First-principles data

Calculations on Pd2GeSi in Pmn21 with revPBE (remark: doubtful: it includes the strain energy of another functional's geometry) yield a ΔHf of -0.43 eV/atom.
Calculations on NaSbO2 in C2/c with MACE-MPA-0+D3(BJ) (machine-learned potential) yield a ΔHf of -1.73 eV/atom.
With DFT (PBEsol), we obtain for OsGa3 in P42/mnm a ΔHf of -0.26 eV/atom. Measurements on it find a formation enthalpy of -110 kJ/mol (298 K, direct synthesis calorimetry).
With DFT (PBE), we obtain for In2AlN3 in Cmc21 a ΔHf of -0.39 eV/atom.
Calculations on CdMn3Te4 in P-3m1 with RPBE (remark: not the ground state; doubtful: it includes the strain energy of another functional's geometry) yield a ΔHf of -0.17 eV/atom.
With DFT (PBE), we obtain for TiMoN2 in P-3m1 (remark: doubtful: it includes the strain energy of another functional's geometry) a ΔHf of -0.98 eV/atom.
Calculations on MgP2O6 in C2/m with r2SCAN meta-GGA yield a ΔHf of -2.34 eV/atom.
With PET-OMat-S (machine-learned potential), we obtain for a two-dimensional crystal of 3R-Nb2CS2 (1-layer-thick film) (remark: doubtful: it includes the strain energy of another functional's geometry) a ΔHf of -0.88 eV/atom.
Calculations on Sn5S9Se in Cm with PET-OMat-S (machine-learned potential) (remark: doubtful: it includes the strain energy of another functional's geometry) yield a ΔHf of -0.36 eV/atom.
With PBE+D2, we obtain for Fe2AlGaF10 in C2/m (remark: doubtful: it includes the strain energy of another functional's geometry) a ΔHf of -2.59 eV/atom.
With r2SCAN meta-GGA, we obtain for ZrGe2Si3N8 in R-3m (remark: doubtful: it includes the strain energy of another functional's geometry) a ΔHf of -0.67 eV/atom.
With PET-MAD-S 1.6 (machine-learned potential), we obtain for Ti2HfCN2 in Immm a ΔHf of -1.70 eV/atom.
Calculations on Cs2H4AsPO8 in Pm with r2SCAN meta-GGA yield a ΔHf of -1.71 eV/atom.
With DFT (PBE), we obtain for Ga5N2PAs2 in Cm a ΔHf of -0.21 eV/atom.
With AM05, we obtain for Sc2In2AlN5 in Imm2 (remark: doubtful: it includes the strain energy of another functional's geometry) a ΔHf of -1.00 eV/atom.
With DFT (PBEsol), we obtain for In2GeSiO7 in Cm a ΔHf of -2.03 eV/atom.
With PBE+D3(BJ), we obtain for SnPtS3Se in Pm a ΔHf of -0.48 eV/atom.
Calculations on 3R-MoS2 in R3m with DFT-LDA (remark: doubtful: it includes the strain energy of another functional's geometry) yield a ΔHf of -1.09 eV/atom. In experiments on MoS2 (P63/mmc), the formation enthalpy is -0.939 eV/atom.
With SevenNet-l3i5 (machine-learned potential), we obtain for Mg2SiGeO6 in Cm a ΔHf of -2.44 eV/atom.
Calculations on Sc3InAlN5 in R3m with DFT (PBEsol) yield a ΔHf of -1.44 eV/atom.
Calculations on SnSi2GeO8 in Pm with PW91 (remark: doubtful: it includes the strain energy of another functional's geometry) yield a ΔHf of -2.03 eV/atom.
With optB88-vdW, we obtain for SnSi5 in Pm (remark: doubtful: it includes the strain energy of another functional's geometry) a ΔHf of 0.11 eV/atom.
Calculations on CoAl2 in P-3m1 with BLYP yield a ΔHf of -0.23 eV/atom.
With vdW-DF-cx, we obtain for Zn6SeS2Te3 in P31m (remark: doubtful: it includes the strain energy of another functional's geometry) a ΔHf of -0.51 eV/atom.